Calculated properties

When MnTi2O4 (I41/a) is calculated with r2SCAN+U (remark: the magnetic order is undecided), the maximum on-site magnetic moment is 4.06 μ_B, the saturation magnetization is 0.43 T and the E(lowest non-FM order) − E(FM) is -20 meV per magnetic atom.
When cubic Cr6IrSi (Pm-3, cubic) is calculated with DFT-PBE, the E_form is -0.21 eV per atom.
When cubic Ta3Nb (Fm-3m, cubic) is calculated with DFT-r2SCAN, the density ρ is 14.62 g/cm^3, the formation energy with respect to competing phases is 10 meV atom⁻¹, the energy of cohesion is 7.57 eV per atom and the Fermi-level density of states is 1.27 per eV per atom.
We ran DFT-r2SCAN on tetragonal ThSnTe (P4/nmm, tetragonal) and found that its shear modulus G is 44 GPa and its elastic modulus is 110 GPa.
In the lab, FeAs (Pnma) shows a density of 7.83 g/cm³ (298 K). When zinc-blende FeAs is calculated with DFT-r2SCAN, the density ρ is 5.14 g/cm^3, the energy of cohesion is 3.55 eV per atom and the Fermi-level density of states is 0.048 per eV per atom.
When orthorhombic MnV2Cl6 (Pnn2, orthorhombic) is calculated with r2SCAN+U+rVV10, the calculated band gap is 3.05 eV.
Measurements on BiSCl (Pnma) find a volume of 25.79 Å³/atom (diffraction). When demicheleite-(Cl) (BiSCl) is calculated with vdW-DF3-opt2, the atomic volume is 25.5 Å³/atom.
We ran DFT-PBE on YGa6 (P4/nbm) and found that its density ρ is 6.17 g/cm^3, its formation energy with respect to competing phases is -16 meV atom⁻¹, its energy of cohesion is 3.17 eV per atom and its Fermi-level density of states is 0.18 per eV per atom.
In experiments on HoOF (phase not stated), the density is 8.4 g/cm³. We ran DFT-r2SCAN on rhombohedral HoOF (R-3m, rhombohedral) and found that its density ρ is 8.62 g/cm^3 and its formation energy with respect to competing phases is -27 meV atom⁻¹.
When tetragonal Rh2Au6Ga3 (I4/mmm, tetragonal) is calculated with DFT-r2SCAN, the atomic volume is 15.9 Å³/atom.
When hexagonal TiTaVB6 (P-6m2, hexagonal) is calculated with DFT-r2SCAN, the density ρ is 7.49 g/cm^3, the formation energy with respect to competing phases is 15 meV atom⁻¹, the energy of cohesion is 6.91 eV per atom and the Fermi-level density of states is 0.31 per eV per atom.
Experimentally, GdCo2B2 (I4/mmm) has a saturation moment per atom of 1.4 μB (single crystal). When tetragonal GdCo2B2 (I4/mmm, tetragonal) is calculated with DFT-r2SCAN, the net magnetization is 1.42 μB per atom.
We ran r2SCAN+rVV10 on monoclinic Hg3S2 (C2/m, monoclinic) and found that its atomic volume is 25.1 Å³/atom.
When monoclinic Ni2ZrTe3 (P2_1/m, monoclinic) is calculated with r2SCAN+rVV10, the E_form is -0.59 eV per atom.
When cubic Sc3ZnN (Pm-3m, cubic) is calculated with DFT-r2SCAN, the E_form is -1.10 eV per atom.
When triclinic PbAu2Br4 (P-1, triclinic) is calculated with HSE06 with spin-orbit coupling, the E_g (HSE06+SOC) is 1.42 eV, the HSE06 spin splitting at the valence band maximum is 0.000 meV, the Rashba parameter at the valence band maximum (HSE06) is 0.00 eV Å, the HSE06 spin-splitting energy ΔE at the CBM is 0.000 meV, the Rashba parameter at the conduction band minimum (HSE06) is 0.00 eV Å and the valley splitting at the valence band maximum (HSE06) is 0.000 meV.